{"compound": "ZrRu2Sn", "space_group": "Fm-3m", "system": "-1% biaxial strain in the (001) plane", "method": "r2SCAN meta-GGA", "volume per atom [Å^3/atom]": 16}
{"compound": "MoPt2-type VPt2", "system": "+2% (001) biaxial strain", "method": "r2SCAN meta-GGA", "remark": "without LO-TO splitting", "highest optical phonon frequency at Γ [cm⁻¹]": 205}
{"compound": "AlRu", "space_group": "P4/mmm", "method": "r2SCAN meta-GGA", "volume per atom [Å^3/atom]": 13, "measured": "AlRu (Pm-3m): volume 13.39 Å³/atom (diffraction)"}
{"compound": "HfZrMoIr", "space_group": "P4mm", "method": "DFT-LDA", "remark": "doubtful: it includes the strain energy of another functional's geometry", "E_f [eV atom⁻¹]": -0.5}
{"compound": "B3N2As", "space_group": "R32", "system": "cell parameters taken from B3N2P", "method": "r2SCAN+rVV10", "calculated Eg^dir [eV]": 1.941}
{"compound": "Zr2RuRh", "space_group": "Fm-3m", "method": "r2SCAN meta-GGA", "incompressibility [GPa]": 184}
{"compound": "Sn3Se4Te2", "space_group": "P-3m1", "method": "r2SCAN+D3(BJ)+SOC", "density of states within about 0.2 eV of the Fermi energy [states/eV per atom]": 0.152}
{"compound": "SrCuF4", "space_group": "I4/mcm", "method": "SevenNet-l3i5 (machine-learned potential)", "remark": "without LO-TO splitting", "highest optical phonon frequency at Γ [cm⁻¹]": 469}
{"compound": "HfZr5C3N3", "space_group": "P3m1", "method": "DFT (PBEsol)", "E_f [eV atom⁻¹]": -1.3}
{"compound": "InGa3P2Sb2", "space_group": "P3m1", "method": "HSE06 hybrid DFT", "density of states within about 0.2 eV of the Fermi energy [states/eV per atom]": 0.019}
{"compound": "Ti3MoAl2", "space_group": "P-3m1", "method": "DFT-LDA", "E_f [eV atom⁻¹]": -0.4}
{"compound": "AgInC4N4", "space_group": "P-43m", "system": "pressurized to 1.5 GPa", "method": "DFT-LDA", "lowest optical-branch frequency at the BZ center (negative for an imaginary mode) [cm⁻¹]": -49.39, "average high-frequency dielectric constant": 2.486, "static refractive index n(0) averaged over directions": 1.577, "birefringence (ne − no)": 0.000}
{"compound": "NbMoS3Se", "space_group": "P3m1", "method": "r2SCAN+D3(BJ)", "lowest optical-branch frequency at the BZ center (negative for an imaginary mode) [cm⁻¹]": 26.57}
{"compound": "CaPtAl", "space_group": "P-62m", "method": "HSE12s", "calculated band gap [eV]": 0.0}
{"compound": "ScNiCoIn", "space_group": "F-43m", "system": "cell parameters taken from ScIrCoIn", "method": "HSE06 hybrid DFT", "calculated band gap [eV]": 0.0}
{"compound": "PbSnSeS", "space_group": "Pmm2", "system": "+1% (100) biaxial strain", "method": "DFT (PBEsol)", "E_strained − E_unstrained [meV per atom]": 1.528, "⟨σ∥⟩ (tension positive) [GPa]": 0.923}